Simulation summary

| Compound | Space group | measured | Functional | V/N [Å³/atom] |
|---|---|---|---|---|
| barium lanthanum uranium oxide (Ba2LaUO6) | I4/m | - | r2SCAN+U | 17.6 |
| Y2Rh2Ir3B4 | Fmmm | - | DFT-r2SCAN | 13.7 |
| CsCoUS3 | Cmcm | - | r2SCAN+rVV10 | 25.9 |
| magnesium vanadium chloride (Mg5VCl12) | C2/m | - | r2SCAN+U+rVV10 | 22.0 |
| Y4AsTe3 | I4/mmm | - | r2SCAN+rVV10 | 27.9 |
| cesium thallium indium hydride (CsTlInH) | Imm2 | - | r2SCAN+rVV10 | 28.2 |
| TlSr2AtO6 | R3 | - | DFT-r2SCAN | 15.5 |
| intermetallic Ca2NiPd3Ga4 | P-4m2 | - | DFT-r2SCAN | 18.2 |
| intermetallic LaNi4Ga6 | P-6m2 | - | DFT-r2SCAN | 15.0 |
| intermetallic Y10NiAl3 | P63/mmc | - | DFT-r2SCAN | 27.5 |
| intermetallic BaIrGa6 | P4/mmm | - | DFT-r2SCAN | 20.0 |
| Sc13Hf2 | P-1 | - | DFT-r2SCAN | 24.1 |
| intermetallic La6PtZn5 | Cmmm | - | DFT-r2SCAN | 26.1 |
| sodium strontium neptunium sulfide (Na3SrNp2S6) | C2/m | - | DFT-r2SCAN | 24.3 |
| Ni9PdAl2 | P4/mmm | - | DFT-r2SCAN | 11.2 |
| Ti2AgAl3 | R-3m | - | DFT-r2SCAN | 16.2 |
| NiMn5(PO4)6 | R3 | - | r2SCAN+U | 11.7 |
| Cs2PuBr5Cl | Cm | - | r2SCAN+U | 38.1 |
| cesium molybdenum iodide (Cs3Mo2I9) | P63/mmc | volume = 40.18 Å³/atom (diffraction) | r2SCAN+U+rVV10 | 41.6 |
| intermetallic Sc2IrCu | P4/mmm | - | DFT-r2SCAN | 16.7 |
| barium cobalt boride (BaCo2B2) | I4/mmm | - | DFT-r2SCAN | 14.9 |
| TlSrSeBr | R3m | - | r2SCAN+rVV10 | 33.8 |
| intermetallic NdSm2Tb5 | Pbam | - | DFT-r2SCAN | 32.8 |
| silver zinc gallium sulfide (Ag2ZnGaS4) | I-4 | - | DFT-r2SCAN | 21.3 |
| La6CoRu2 | P21/c | - | DFT-r2SCAN | 29.4 |
| lithium silver osmium bromide (LiAgOsBr6) | P-31c | - | r2SCAN+rVV10 | 25.3 |
| cesium potassium thallium bromide (Cs2KTl2Br7) | I4/mmm | - | r2SCAN+rVV10 | 39.3 |
| strontium iridium antimonide (Sr6IrSb2) | P-62m | - | r2SCAN+rVV10 | 34.2 |
| La3CSb | P63/mmc | - | r2SCAN+rVV10 | 27.0 |
| TbHoSi2O7 | C2 | - | DFT-r2SCAN | 13.0 |
| Rb2Cd3(SO4)3(OH)2·2H2O | Cmc21 | - | DFT-r2SCAN | 12.8 |
| intermetallic YMgAg4Al2 | R-3m | - | DFT-r2SCAN | 18.6 |